Computed values

## tetragonal V2GaO4 (space group I41/amd)
r2SCAN+U results
volume: 10.5 Å³/atom

## Ag2Cu2O3 (space group I41/amd)
r2SCAN results
volume: 13.2 Å³/atom
measured: volume 13.22 Å³/atom (diffraction)

## Na2InAcF8 (space group P2/m)
r2SCAN results
volume: 14.3 Å³/atom

## monoclinic Cu3PdZr4 (space group Cm)
r2SCAN results
volume: 17.8 Å³/atom

## orthorhombic FeZr2 (space group Pnma)
r2SCAN results
volume: 19.1 Å³/atom
measured: FeZr2 (I4/mcm): volume 19.01 Å³/atom (diffraction)

## Gd3FeO6 (space group Cmc21)
r2SCAN+U results
volume: 13.9 Å³/atom

## Rb2VCl3F (space group Immm)
r2SCAN+U+rVV10 results
volume: 24.7 Å³/atom

## orthorhombic Fe2VB4 (space group Immm)
r2SCAN results
volume: 8.0 Å³/atom

## orthorhombic GaZnIrCa (space group Cmc21)
r2SCAN results
volume: 19.1 Å³/atom

## La9YMg2 (space group P4/mmm)
r2SCAN results
volume: 35.0 Å³/atom

## CuFe3(PO4)4 (space group Pm)
r2SCAN+U results
volume: 11.2 Å³/atom

## Hf3RuAl3Ge2 (space group P-62m)
r2SCAN results
volume: 16.9 Å³/atom

## NaSrCd2F8 (space group Pmmm)
r2SCAN results
volume: 13.7 Å³/atom

## orthorhombic ordered Sr1.5Ca0.5Sb (space group Ibam)
r2SCAN+rVV10 results
volume: 35.3 Å³/atom

## tetragonal Bi2SnBa7O2 (space group I4/mmm)
r2SCAN+rVV10 results
volume: 34.9 Å³/atom

## Fr4CdBi2 (space group R-3m)
r2SCAN+rVV10 results
volume: 58.3 Å³/atom

## orthorhombic Sn2In2Ba3 (space group Immm)
r2SCAN results
volume: 38.5 Å³/atom

## orthorhombic OsOF3 (space group Cmcm)
r2SCAN+rVV10 results
volume: 11.6 Å³/atom

## triclinic C16H15ClN4O2 (space group P-1)
r2SCAN+rVV10 results
volume: 9.4 Å³/atom

## monoclinic Ba4SbPCl2 (space group P2/m)
r2SCAN+rVV10 results
volume: 37.0 Å³/atom

## cubic BiSr3N (space group Pm-3m)
r2SCAN+rVV10 results
volume: 28.1 Å³/atom

## orthorhombic RhSrH5 (space group Pbcm)
r2SCAN results
volume: 10.1 Å³/atom

## InSn4Se5 (space group Immm)
r2SCAN+rVV10 results
volume: 26.4 Å³/atom

## Na2CuSnSe4 (space group I-4)
r2SCAN+rVV10 results
volume: 25.4 Å³/atom

## rhombohedral SnLa3Na3S8 (space group R-3m)
r2SCAN+rVV10 results
volume: 25.8 Å³/atom

## Nb2Co2Zn (space group P4/mbm)
r2SCAN results
volume: 14.3 Å³/atom

## V4Ni5 (space group I4/mmm)
r2SCAN results
volume: 11.6 Å³/atom

## tetragonal PdNbZr (space group P4/nmm)
r2SCAN results
volume: 18.4 Å³/atom

## orthorhombic C7H10S2 (space group Fdd2)
r2SCAN+rVV10 results
volume: 9.4 Å³/atom

## ZnFeGe2O6 (space group P21/c)
r2SCAN+U results
volume: 11.8 Å³/atom

## TiNbIn2 (space group P4/mmm)
r2SCAN results
volume: 19.2 Å³/atom

## tetragonal SnAgSe2 (space group P4/mmm)
r2SCAN results
volume: 23.3 Å³/atom